DFT results

formula & space group & system & method & result & lab value \\
\hline
Cu2HgIn2S5 & Cm & - & HISS & computed smallest direct gap 1.216 eV; hole mass (harmonic mean over directions) 0.445 m_e & - \\
KAuSe & Cmcm & (010) surface, 4.1 Å film & r²SCAN & computed smallest direct gap 2.380 eV & - \\
InSiTe3 & P-31m, #162 & - & r2SCAN+D4 & computed smallest direct gap 0.994 eV & - \\
Cs2TlSb & Imm2 & (100) surface, 13.8 Å film & HSE & computed smallest direct gap 0.874 eV & - \\
KTlCl4 & I4_1/a, #88 & - & HSE12s & computed smallest direct gap 4.001 eV & - \\
YCuS2 & P2_12_12_1, #19 & - & r2SCAN+D3(BJ)-ATM & computed smallest direct gap 1.334 eV & - \\
anti-CdCl2-type Cs2O & R-3m & (11-20) surface, 10.3 Å film & DFT-LDA & computed smallest direct gap 0.773 eV & bulk Cs2O (R-3m): smallest direct gap = 2.2 eV (powder, 4.2 K, optical absorption) \\
LiI & Fm-3m & - & sX-LDA & computed smallest direct gap 4.743 eV & band gap = 6.1 eV (rock salt, mostly low-temperature values) \\